{"formula": "GeP4SiSn2", "sg": "I-4", "xc": "PBEsol", "volume [Å3/atom]": 21.1}
{"formula": "C14H16Cl2N2O6", "sg": "P-1", "case": "at 8 GPa", "xc": "r²SCAN+D3(BJ)", "volume [Å3/atom]": 7.3, "experiment": "C14H16Cl2N2O6 (P-1) at ambient pressure: volume = 9.91 Å³/atom (180 K, diffraction)"}
{"formula": "SSeTe2Zn4", "sg": "Cm", "xc": "PBEsol", "volume [Å3/atom]": 24.2}
{"formula": "Ge4Ni3", "sg": "R-3m", "xc": "r2SCAN", "volume [Å3/atom]": 14.3}
{"formula": "MgSnHfO4", "sg": "Imma", "xc": "PBEsol", "volume [Å3/atom]": 13.8}
{"formula": "GaO6Y3", "sg": "Cmc2_1", "xc": "PET-OMAD-S (machine-learned potential)", "volume [Å3/atom]": 13.0}
{"formula": "Co5Nb4V", "sg": "P4/mmm", "xc": "r2SCAN", "volume [Å3/atom]": 13.4}
{"formula": "Cl6HfKRb", "sg": "I-4", "xc": "PET-OMAD-S+D3(BJ) (machine-learned potential)", "volume [Å3/atom]": 26.0}